Computed values

Formula  Symmetry  Functional  V/N [Å³/atom]  experiment
C₇H₁₃N₃O₃  P1̄  r2SCAN+rVV10  7.9  -
InTa₃Se₆  P6₃/mcm  r2SCAN+rVV10  24.8  -
YCo2Al9  P6/mmm  r²SCAN  16.7  -
InTc₃O₁₂  R3c  r²SCAN  19.8  -
Y₆NiSn₂  P6̄2m  r²SCAN  27.4  -
Ba₂MgPd₄Sb₃  P4̄m2  r²SCAN  24.0  -
BaCaTiF₇  P2₁/c  r2SCAN+U  14.5  -
CsCd₂NpBr₈  P3̄  r2SCAN+rVV10  35.1  -
Rb₃Na₃CdI₈  R3̄m  r2SCAN+rVV10  41.3  -
La2Ag2Au  Amm2  r²SCAN  25.9  -
K₂NaInH₆  Fm3̄m  r²SCAN  14.8  -
cubic BaTiO₃  Pm3̄m  r²SCAN  12.7  volume = 12.86 Å³/atom (diffraction)
WSF₄  Pca2₁  r2SCAN+U+rVV10  17.3  volume = 18.40 Å³/atom (diffraction)
VCrMnRu  F-43m  r²SCAN  13.5  -
W₁₁MoO₃₆  Pmmm  r²SCAN  14.9  -
C₇H₇BrSe  Pna2₁  r2SCAN+rVV10  11.7  -
Tl2BiW3O12  R-3m  r²SCAN  16.1  -
NaCo(CO3)(SO4)  P1  r2SCAN+U  13.4  -
Tl₄Y₃BiSe₈  R3̄m  r2SCAN+rVV10  28.9  -
FrFe₂S₃  Cmcm  r2SCAN+rVV10  25.7  -
Fe₂Co₃Zn  Cmmm  r²SCAN  11.5  -
Pd₈Ga₂P  C2/m  r²SCAN  14.8  -
Fe₃V₂P₆O₂₄Te  P1  r2SCAN+U  12.1  -
CaY₅  P4/mmm  r²SCAN  35.0  -
CoGe  P6₃/mmc  r²SCAN  13.4  -
Sc6Ni2Pt  Immm  r²SCAN  19.0  -
La4NiZn  P21/m  r²SCAN  30.0  -
MnSn(PO₄)₂  P2₁/m  r2SCAN+U  12.4  -
TlMgRuF₆  Cm  r²SCAN  15.5  -
Ra₂PmPtO₆  Fm3̄m  r²SCAN  15.7  -
TiWMoCr  F-43m  r²SCAN  14.9  -
Zr5Ge3O  P63/mcm  r²SCAN  17.3  -